DFT results

## ordered ZnS₀.₄Se₀.₄Te₀.₂ [I-4m2], (100) facet, 6.1 Å film
PBE+D3(BJ) results
ionization potential: 5.22 eV

## Rh2O3(II)-type In₂O₃, (010) facet, 5.6 Å film
HSE06@PBE results
ionization potential: 7.59 eV
measured: In2O3 (Ia-3): ionisation energy = 8.15 eV

## ordered HgS₀.₅Te₀.₅ [R3m], (11-20) facet, 8.7 Å film
LDA results
ionization potential: 5.30 eV

## GeS₂-II, (110) facet, 7.9 Å film
PBEsol+D3(BJ) results
ionization potential: 6.30 eV

## Pb6S5Se [P-3m1], (10-10) surface, 11.1 Å film
PBE results
ionization potential: 4.87 eV

## PbBrI [R3m], atomically thin sheet, 3 layers
vdW-DF-cx results
remark: doubtful
ionization potential: 5.94 eV

## TiO₂-II [Pbcn], (010) facet, 5.6 Å film
HSE06 results
ionization potential: 8.37 eV
measured: TiO2 (anatase, I41/amd): ionisation energy = 7.3 eV (valence band maximum relative to vacuum)

## orthorhombic GeSe, atomically thin sheet, 1 layer
LDA results
ionization potential: 4.79 eV
measured: GeSe (orthorhombic (GeS-type, Pnma)): ionisation energy = 5.47 eV (photoemission)

## BiNaCl₄ [C2/m], atomically thin sheet, 1 layer
PBE+D3(BJ) results
ionization potential: 7.58 eV

## LiOH, neutral O vacancy defect (Vac_{O}) in a sheet, 24-atom cell
r2SCAN results
remark: doubtful
ionization potential: 5.21 eV

## c-Si, (001) facet, 10.9 Å film, hydrogen-capped
PBE results
ionization potential: 5.02 eV

## PbSn₄Ge₃Se₈, atomically thin sheet
HSEsol results
remark: doubtful
ionization potential: 4.93 eV

## GaIn₂P₂As [P3m1], (11-20) facet, 4.1 Å film
LDA results
ionization potential: 5.50 eV

## TaVO5 [P21/m], (010) surface, 3.7 Å film
LDA+U results
ionization potential: 6.94 eV

## TiCu₄S₄ [I-42m], (001) facet, 5.3 Å film
PBE results
ionization potential: 5.00 eV

## ordered Sb₂Se₁.₅Te₁.₅ [C2/m], (010) facet, 8.3 Å film
LDA results
ionization potential: 5.07 eV

## antifluorite SnMg₂, (111) facet, 7.8 Å film
r2SCAN results
ionization potential: 3.58 eV

## ordered Hf₀.₅Zr₀.₅O₂ [P2₁/m], (010) facet, 5.4 Å film
LDA results
ionization potential: 6.12 eV

## MgV2O6 [C2/m], (110) surface, 6.5 Å film
PBEsol results
ionization potential: 7.50 eV

## Ga₃AsSb₂ [P3m1], (11-20) facet, 8.5 Å film
PBEsol results
ionization potential: 4.66 eV

## zinc-blende SiGe [F-43m], (110) surface, 9.8 Å film, hydrogen-capped
optB88-vdW results
ionization potential: 4.65 eV

## ordered In₀.₆Al₀.₄P₀.₈Sb₀.₂ [Cm], (010) facet, 6.2 Å film
HSE06@PBE results
ionization potential: 5.66 eV

## Sn₃S₂Se₄ [R3], atomically thin sheet, 1 layer
PBE+D3(BJ) results
remark: doubtful
ionization potential: 6.21 eV

## BiSbSe₃ [R3m], atomically thin sheet, 1 layer
HSE06 results
remark: doubtful
ionization potential: 6.08 eV

## AlBN₂ [Cm], (010) facet, 6.7 Å film
PBEsol results
ionization potential: 4.90 eV

## SnHfSr₂O₆ [I4/m], (100) facet, 11.4 Å film
PBEsol results
ionization potential: 6.11 eV

## ZrSiO₄ [I-4m2], (100) facet, 5.6 Å film
HSE06@PBE results
ionization potential: 7.15 eV

## chalcopyrite-type ZnGeP₂, (110) facet, 7.8 Å film
r2SCAN+D3(BJ) results
ionization potential: 5.56 eV

## AlGa2B3N6 [Cm], (010) surface, 8.6 Å film
LDA results
remark: doubtful: the cells may differ in a second way, such as a distortion that only some of them made, so their differences needn't come from the stated change
ionization potential: 5.56 eV

## InS, atomically thin sheet
HSE06 results
ionization potential: 6.89 eV

## monoclinic GaInO₃ [C2/m], (100) facet, 6.4 Å film
LDA results
ionization potential: 7.07 eV

## BiSbSe2Te, Si substituting for Sb in a sheet, 1 in 7
HSE06+D3(BJ) results
remark: doubtful
ionization potential: 5.11 eV